First-principles data

With r²SCAN+rVV10, we obtain for NaCl-type HgPo an atomic volume of 29.8 Å^3/atom. When it is measured, the volume is 30.52 Å³/atom (diffraction).
With r²SCAN+rVV10, we obtain for Hg₃SnSe₂F₆ [P3̄m1, No. 164] a volumetric mass density of 6.95 g/cm3 and a cohesive energy of the solid of 3.06 eV/atom.
Calculations on cesium gold phosphide (CsAu₃P₆) [P2/m, No. 10] with r2SCAN yield a volumetric mass density of 6.11 g/cm3, an energy above the convex hull of competing phases of -32 meV atom⁻¹ and a cohesive energy of the solid of 3.45 eV/atom.
With r2SCAN, we obtain for manganese nickel arsenide (Mn₂NiAs₃) [R3̄c, No. 167] a ΔH_f of -0.33 eV/atom.
With r2SCAN, we obtain for Sr3MnN3 [P63/m] a ΔH_f of -0.88 eV/atom.
With r2SCAN, we obtain for lithium strontium cobalt nitride (LiSr₂CoN₂) [P4₂/mnm, No. 136] a current spin polarization P (maximized over direction) of 0.0 %, a max. AM spin splitting of 0.00 eV, an avg. altermagnetic splitting ΔE_avg of 0.000 eV and an E(lowest non-altermagnetic order) − E(lowest altermagnetic order) of -20.1 meV per magnetic atom.
Calculations on sodium lithium uranium fluoride (NaLiUF₈) [I4̄, No. 82] with r²SCAN+U yield a ΔH_f of -3.31 eV/atom.
Calculations on Mg2ScAlSe5 [P3m1] with LAK yield a theoretical LAK direct–fundamental gap difference of 0.45 eV.
Calculations on cadmium manganese oxide (CdMnO₂) [I4̄2d, No. 122] with r²SCAN+U yield a ΔH_f of -1.59 eV/atom.
Calculations on Tl4Pb3Se3S2 [R-3m] with HSE06 yield a theoretical E_gap of 0.19 eV.
With r2SCAN, we obtain for thallium manganese rhodium selenide (TlMnRhSe₃) [R3m, No. 160] a ΔH_f of -0.63 eV/atom.
With r²SCAN+rVV10, we obtain for Sr2N [P-3m1] a total magnetic moment per atom of 0.00 Bohr magnetons per atom.